First-principles data

Crystal; Space group; System; Theory; Result; expt.
Hf₆TaNbC₈; C2/m; (001)-plane biaxial strain: -4.5%, cell clamped out of plane; PBEsol; "D(E) averaged from about 0.4 eV below to about 0.4 eV above E_F 0.220 states/eV per atom; elastic strain energy 116.3 meV per atom; average in-plane normal stress (+ tensile, − compressive) -37.50 GPa"; -
ordered NiGe₀.₁₂₅Si₀.₈₇₅; Cm; (001) plane strained biaxially by +1.6%; BLYP; D(E) averaged from about 0.4 eV below to about 0.4 eV above E_F 0.312 states/eV per atom; -
CoSnSb2; R3m; -; PBEsol; "D(E) averaged from about 0.2 eV below to about 0.2 eV above E_F 0.864 states/eV per atom; Fermi-surface average of v_F 3.930 10⁵ m/s"; -
ordered Ta₀.₇₅Nb₀.₂₅Ru; I4/mmm; under an applied pressure of 16 GPa; PBE; (V − V_0)/V_0 -5.666 %; -
α-CaAlF5; C2/c; +3% shear strain between [001] and [010]; PBE0@PBE; calculated E_gap 10.17 eV; -
B3 aluminium arsenide; -; uniaxially strained by -3% along [111]; PBE; volume per atom 23.1 Å³ per atom; unstrained AlAs (F-43m): volume = 22.67 Å³/atom (diffraction)
TiCo₂Al₂; I4/mmm; (001) plane strained biaxially by -1%; PBE; volume per atom 13.3 Å³ per atom; -
LiCdN; P21/c; -; SevenNet-l3i5+D3(BJ) (machine-learned potential); formation energy per atom -0.02 eV atom⁻¹; -